DFT results

Within r2SCAN meta-GGA, CdNbPt2 [P4/mmm] is found to have an average volume per atom of 16.6 Å³ per atom.

SnZnRh [F4̄3m, cubic] (with the lattice vectors of AgZnSn) was studied in rev-vdW-DF2, where its near-Fermi-level density of states (DOS, window half-width ≈ 0.2 eV) equals 0.592 states/eV per atom and its Fermi-surface average of v_F equals 7.225 10⁵ m/s.

Within HSE06 hybrid DFT, Sn₂TeSe₆ [C2/m, monoclinic] is found to have a m_e* of 0.34 m_e.

Within HSE06 hybrid DFT, Cu₂Ti [P6/mmm, hexagonal] is found to have a lowest ω_opt(Γ) (< 0 if imaginary) of 71.74 cm^-1.

NbGaO₄ [C2/m, monoclinic] was studied in HSE06+BSE, where its E_b (lowest direct exciton) equals 1.017 eV, its excitation energy of the lowest-lying bright excitonic state equals 4.676 eV and its refractive index at 589 nm including excitonic effects equals 2.154.

CdK₂SiSe₄ [I4̄2m, tetragonal] was studied in GGA-PBEsol (remark: doubtful), where its directionally averaged hole effective mass (harmonic mean) equals 1.180 m_e.

MnAuO₂ [C2/m, monoclinic] was studied in PBEsol+SOC (remark: not the ground state), where its net spin moment equals 1.00 μB per atom.

HfV5Sn2 [P-4m2] was studied in MS-B86bl (remark: doubtful: it includes the strain energy of another functional's geometry), where its formation energy per atom equals -0.09 eV per atom.

When GaP (P63mc) is measured, the band gap is 2.19 eV (nanostructure, film, 10 K, photoluminescence excitation). Within r2SCAN+D3(BJ)-ATM, wurtzite GaP ((101̄0)-plane biaxial strain: -1.5%) is found to have a calculated band gap of 1.51 eV.

Experimentally, ScSe (Fm-3m) has a volume of 20.09 Å³/atom (diffraction). Within rSCAN, rock-salt ScSe [Fm3̄m, cubic] is found to have an average volume per atom of 20.3 Å³ per atom.

Within TPSS, PbTaTi₂ [P4/mmm, tetragonal] is found to have an average volume per atom of 18.6 Å³ per atom.

Within GGA-PBEsol, In₂KBr₃ [Immm, orthorhombic] is found to have an average volume per atom of 34.6 Å³ per atom.

Within vdW-DF3-opt2, Y2IrSi [Amm2] is found to have a calculated band gap of 0.00 eV.

Within rVV10, TiSnSe4 [C2/m] (+2.4% biaxial strain in the (100) plane, other dimensions held) is found to have a mean nearest-neighbour distance of 2.660 angstrom, a shortest bond length from Sn to its first coordination sphere of 2.789 angstrom and a distance from tin to the furthest atom in its first coordination sphere of 2.857 angstrom.

AuGeP2 [I-42d] was studied in MACE-MPA-0 (machine-learned potential), where its formation energy per atom equals -0.01 eV per atom.

Hg₄Mg₃S₅Se₂ [R3m, rhombohedral] was studied in PBEsol+D3, where its formation energy per atom equals -0.84 eV per atom.

Within GGA-PBEsol, Ta₂O₅ [Cmmm, orthorhombic] (+2.4% [100]/[010] shear strain) (remark: without LO-TO splitting) is found to have a top zone-centre optical mode of 855 cm^-1.

Within RS-DDH, SnZrO₄ [Cmmm, orthorhombic] is found to have a calculated minimum vertical band gap of 4.277 eV.

Within MACE-MPA-0 (machine-learned potential), TaNbFe [Imma] is found to have a Hill-averaged shear modulus G_H of 53.96 GPa, an E_VRH of 148.3 GPa, an isotropic Poisson ratio (VRH) of 0.374, a polycrystalline P-wave velocity of 4.843 km/s, a polycrystalline shear wave velocity of 2.173 km/s and a θ_D^el of 289.8 K.

Ru₃NbTaHf [P4mm, tetragonal] was studied in r2SCAN meta-GGA, where its near-Fermi-level density of states (DOS, window half-width ≈ 0.2 eV) equals 0.782 states/eV per atom, its unscreened plasma energy averaged over polarisation directions equals 4.273 eV, its ħω_p,ab equals 4.147 eV, its ω_p ∥ c equals 4.514 eV, its orientationally averaged ρλ figure of merit equals 10.65 10⁻¹⁶ Ω m² and its ρλ perpendicular to the c-axis equals 12.14 10⁻¹⁶ Ω m².

In₃Cu₃Pd₂ [P6̄2m, hexagonal] was studied in r2SCAN meta-GGA, where its average volume per atom equals 16.6 Å³ per atom.

Ga3Al5As4Bi4 [R3m] was studied in PET-OMAD-S (machine-learned potential), where its average volume per atom equals 27.1 Å³ per atom.

Within MVS, PtBa₃O₄ [I4/mmm, tetragonal] (remark: doubtful) is found to have a m_e* of 0.53 m_e.

Tl₂MgSiSe₄ [I4̄2m, tetragonal] ((001)-plane biaxial strain: +2%) was studied in GGA-PBEsol (remark: without LO-TO splitting), where its top zone-centre optical mode equals 404 cm^-1.